[DFT-PBE] rhombohedral Al₄C₃, ε_[0001] = +0.8%, uniaxial: calculated band gap = 1.32 eV; vs measured: unstrained Al4C3 (R-3m): band gap = 2.0 eV (approximate value)
[GW (G₀W₀@PBE)] wurtzite AlN, (0001) in-plane biaxial strain of -2%: calculated band gap = 6.15 eV; vs measured: unstrained AlN (P63mc): band gap = 6.19 eV (7 K)
[HSE06@PBE] zinc blende GaAs, at 2 gigapascals: calculated band gap = 1.50 eV; vs measured: GaAs (sphalerite, F-43m) at ambient pressure: band gap = 1.42 eV (298 K)
[DFT (LDA)] CdZn₃Se₄ (Cm): calculated band gap = 0.95 eV; vs measured: CdZn3Se4 (alloy, F-43m): band gap = 2.46 eV (film, 15 K, photoluminescence)
[HSE06@PBE] wurtzite ZnTe (P6₃mc), (0001) in-plane biaxial strain of -2.4%: calculated band gap = 2.25 eV; vs measured: ZnTe (P63mc): band gap = 2.3 eV (nanostructure, micro-photoluminescence of single nanowires at room temperature)
[DFT-PBEsol] Os (P63/mmc), +1.6% biaxial strain in the (0001) plane: calculated band gap = 0.00 eV; vs measured: unstrained Os (P63/mmc): band gap = 0 eV (a metal, no gap)
[DFT-PBEsol] α-Ti (P6₃/mmc), at 3 gigapascals: calculated band gap = 0.00 eV; vs measured: Ti (P63/mmc) at ambient pressure: band gap = 0 eV (a metal, no gap)
[LDA (VWN)] Zn₂C (Fm-3m) (remark: doubtful: so small a gap may close between the k-points): calculated band gap = 0.04 eV